Computed values

crystal; space group; case; functional; result; experiment
UW₄Te₁₁O₄₈; No. 2; -; r2SCANh; average volume per atom 12.0 Å³/atom; -
Hf₄N₅(310) surface; No. 87; -; r²SCAN; E_vac − E_F 2.62 eV; -
Ta₃B₄; No. 71; -; r²SCAN; average volume per atom 10.3 Å³/atom; volume 10.30 Å³/atom (diffraction)
Ra3SnSi3Se; Cc; neutral Se vacancy; r2SCAN+rVV10; total magnetic moment change ΔM upon vacancy formation 0.51 μ_B; -
BaNi₂P₄; No. 66; -; r²SCAN; average volume per atom 17.5 Å³/atom; -
Ni₂SbTe₂; No. 194; -; HSE; calculated VBM–CBM gap 0.00 eV; -
LiB₆C; No. 38; -; HSE; calculated smallest direct gap 2.44 eV; -
YPt; No. 194; -; BEEF-vdW; "mass density 9.75 g/cm^3; decomposition energy (negative if stable) 85 meV/atom; density of states at the Fermi energy 0.44 per eV per atom"; -
Mg₄MnTaN₆(102) surface; No. 43; -; r²SCAN; γ_surf 1.31 J/m^2; -
ordered Hf₀.₅Zr₀.₅Br₄; No. 3; -; HSE; calculated smallest direct gap 4.02 eV; -
Li₃TaSe₄; No. 217; -; r2SCAN+rVV10; "mass density 5.48 g/cm^3; E_coh 4.17 eV atom⁻¹"; -
Mo3Al2C; P4132; (110) surface; r²SCAN; γ_surf 2.23 J/m^2; -